DFT results

crystal	symmetry	case	functional	theoretical electronic band gap [eV]	experiment
rhombohedral Al₄C₃	-	-	PBE+D3(BJ)	1.3	band gap 2.3 eV (single crystal, optical absorption)
orthorhombic BN	Fmm2	atomically thin sheet, 3L	HSE06@PBE	5.1	BN (hexagonal, P63/mmc): band gap 5.9 eV (monolayer, 298 K, approximate value)
3R-MoSSe	R3m	sheet, 1 layer	SCAN	1.8	MoSSe (P3m1): optical gap 1.78 eV (film, 1 layer, 0 K, photoluminescence of the neutral exciton)
tetragonal RbNaHI(110) surface	P4mm	12.3-Å-thick slab	HSE06@PBE	4.1	-
monoclinic GeSi₂N₄(010) surface	P2₁/m	7.4-Å-thick slab	HSE06@PBE	2.2	-
monoclinic ordered BiBr₁.₅I₁.₅	Cm	-	r²SCAN+rVV10	2.6	-
monoclinic ordered InP₀.₂₅Sb₀.₇₅	Cm	-	GGA-PBEsol	0.0	-
ferroelectric LiNbO₃	R3c	-	PBE0@PBE	6.1	optical gap 3.8 eV (single crystal, approximate, absorption edge at 330 nm)
monoclinic In₆PAs₅	Pm	-	r²SCAN	0.2	-
rhombohedral Pb₅SSe₂Te₂	R3m	-	PBE0	1.4	-
orthorhombic AgBiSCl₂	Cmcm	-	DFT-LDA	1.0	-
trigonal ordered Al₀.₂₅Ga₀.₇₅N	P3m1	-	HSE06@PBE	3.6	Al0.25Ga0.75N (alloy, amorphous): optical gap 4.1 eV (film, from transmission cutoff near 300 nm, UV-visible transmission)
orthorhombic Zn₂Al₃(010) surface	Immm	21.3-Å-thick slab	GGA-PBEsol	0.0	-
rhombohedral CuHFCl	R3m	atomically thin sheet, 4L	r²SCAN+D3(BJ)-ATM	0.0	-
tetragonal In₂AlSb₃(100) surface	I4̄m2	9.2-Å-thick slab	r²SCAN	1.0	-
orthorhombic SrSnO₃	Imma	-	PBE+D3	1.9	SrSnO3 (Pnma): band gap 3.93 eV